With PBE, we obtain for Ba2ZnMoO6(110) surface (#225) (8.7 Å thin film) a surface energy of 0.7 J/m2.
With PBEsol, we obtain for neutral O_i in ordered Ba0.5Sr0.5RuO3 (#38) (30-atom simulation cell) a density of states within about 0.4 eV of the Fermi level of 0.560 states/eV per atom.
Calculations on Cl substituting for Se in ZrSSe (Imma) (1 in 8) with r2SCAN yield a lattice constant a of 7.419 Å, a lattice constant b of 7.658 Å, a lattice constant c of 10.57 Å, a mean distance from the doped site to its 3 nearest neighbours of 2.734 Å and a change in volume per atom of -0.823 %.
With PBE, we obtain for TiTa2W3 (P2/m) a density of states within about 0.2 eV of the Fermi level of 0.995 states/eV per atom.
With MACE-MPA-0 (machine-learned potential), we obtain for TiSiC2(11-20) surface (#186) (4.8 Å thin film) a surface energy of 2.0 J/m2.
With PBEsol, we obtain for ordered CdS0.5Te0.5 (#115) a volume of 29 Å³/atom.
Calculations on simple cubic Ge (Pm-3m) with LDA yield a volume of 18 Å³/atom. Experiment gives Ge (Fd-3m) a volume of 22.64 Å³/atom (298 K, diffraction).
Calculations on a two-dimensional crystal of ordered Zr0.5Ti0.5Se1.5Te0.5 (#6) (5L) with optB86b-vdW (remark: doubtful: differences from other cells or methods may come from unequal k-meshes, smearings or other settings) yield a density of states within about 0.2 eV of the Fermi level of 0.276 states/eV per atom.
With r2SCAN, we obtain for GaAl2Sb3(010) surface (#44) (13.1 Å thin film) a mean distance to the nearest neighbour of 2.662 Å, a distance between the film's outermost nuclei of 11.45 Å and a shortest distance between two atoms of 2.646 Å.
Calculations on orthorhombic iridium monosilicide(001) surface (12.5 Å thin film) with PBEsol yield a mean distance to the nearest neighbour of 2.394 Å, a distance between the film's outermost nuclei of 11.38 Å and a shortest distance between two atoms of 2.377 Å.
Calculations on neutral V_O (site 4 of 6) in ordered Mg0.375Zn0.625O (#8) (32-atom simulation cell, with respect to the elemental phases) with MACE-MPA-0+D3(BJ) (machine-learned potential) yield a formation energy of 4.4 eV.
With PBE, we obtain for the (11-20) surface of Nb3CN2 (P-6m2) (7.5 Å film) a mean distance to the nearest neighbour of 2.140 Å, a distance between the film's outermost nuclei of 5.804 Å and a shortest distance between two atoms of 2.031 Å.
With rev-vdW-DF2, we obtain for CdI2-type platinum(IV) oxide a hole mass (harmonic mean over directions) of 2.329 m_e.
With rev-vdW-DF2, we obtain for a two-dimensional crystal of rhombohedral germanium monoselenide (1 layer thick) (remark: doubtful) an electron affinity of 4.0 eV. When GeSe (Pnma) is measured, the electron affinity is 4.27 eV (ionisation energy less the band gap).
With PBEsol, we obtain for Ti4FeCo3 (#229) a formation energy of -0.4 eV/atom.
With PBEsol, we obtain for AlB2-type scandium diboride(11-20) surface (10.9 Å thin film) a calculated band gap of 0.0 eV. Experiment gives bulk ScB2 (P6/mmm) a band gap of 0 eV (a metal, no gap).